{"compound": "NaBiO3 (sodium bismuthate)", "space_group": "R3c", "method": "DFT (LDA)", "calculated lowest direct bandgap [eV]": 0.643}
{"compound": "3C-SiC", "space_group": "F-43m", "method": "DFT-PBEsol", "calculated lowest direct bandgap [eV]": 4.458, "experiment": "smallest direct gap = 6.0 eV (cubic, 300 K)"}
{"compound": "GeSi3O8", "space_group": "C2", "system": "-1% biaxial strain in the (001) plane", "method": "DFT-PBEsol", "calculated lowest direct bandgap [eV]": 4.667}
{"compound": "B2 potassium bromide", "system": "lattice fixed to that of TlBr", "method": "GW (G₀W₀@PBE)", "calculated lowest direct bandgap [eV]": 6.538, "experiment": "unstrained KBr (Fm-3m): band gap = 7.4 eV"}
{"compound": "In3P2Sb", "space_group": "I-4m2", "system": "under 1.5 GPa pressure", "method": "PBE0", "calculated lowest direct bandgap [eV]": 1.322}
{"compound": "SnGeSi2O8", "space_group": "P1", "system": "-3% isotropic strain within the (001) plane", "method": "DFT-PBEsol", "calculated lowest direct bandgap [eV]": 3.267}
{"compound": "GeSnS2Se2", "system": "sheet, +2.4% uniaxial strain along a shortest lattice vector, other dimensions held", "method": "DFT-r2SCAN", "calculated lowest direct bandgap [eV]": 0.965}
{"compound": "Tl2ZnTiS4", "space_group": "C2/m", "system": "+4.5% [100]/[010] shear strain", "method": "GLLB-SC", "calculated lowest direct bandgap [eV]": 1.080}
{"compound": "GeAs2S2Te2", "space_group": "R3m", "method": "rev-vdW-DF2", "remark": "doubtful: the gap is so narrow that the bands may be crossed or inverted", "calculated lowest direct bandgap [eV]": 0.164}
{"compound": "MgCdHg3ZnTe6", "space_group": "P1", "method": "HSE06@PBE", "calculated lowest direct bandgap [eV]": 0.916}
{"compound": "MgCdZn2O4", "space_group": "P3m1", "method": "DFT-HSE06", "calculated lowest direct bandgap [eV]": 1.875}
{"compound": "Li4MgZnSiGeO8", "space_group": "Pm", "system": "under 4.5 GPa pressure", "method": "DFT-PBEsol", "calculated lowest direct bandgap [eV]": 4.043}